Crystal & Symmetry & Functional & Theoretical Eg [eV] & experiment \\
\hline
Na5AuO2Se & P4/mmm & HSE06 & 2.79 & - \\
K3BiAs6Se12 & P-3 & r2SCAN+rVV10 & 1.69 & - \\
Be4AcCsN4 & P4/nbm, No. 125 & HSE06 & 2.16 & - \\
Ba2ZrTiO6 & Fm-3m & HSE06 & 3.87 & Ba2ZrTiO6 (alloy, Pm-3m): band gap = 3.3 eV (diffuse reflectance) \\
B2 RhFe & - & r2SCAN & 0.00 & - \\
WO3 & P6mm, No. 183 & r2SCAN & 2.80 & WO3 (P21/c): band gap = 2.75 eV (crystalline) \\
VW2B4 & P42/mmc & r2SCAN & 0.00 & - \\
KSiHS & P2_1/m, No. 11 & HSE06 & 1.97 & - \\
ordered Cs0.5Li0.5H & P4/mmm, No. 123 & HSE06 & 1.48 & - \\
Rb2CaHf11N16 & C2/m & HSE06 & 2.60 & - \\
NbScN2Br2 & P2/c, No. 13 & r2SCAN+rVV10 & 1.77 & - \\
PaAcO4 & R-3m, No. 166 & HSE06 & 3.52 & - \\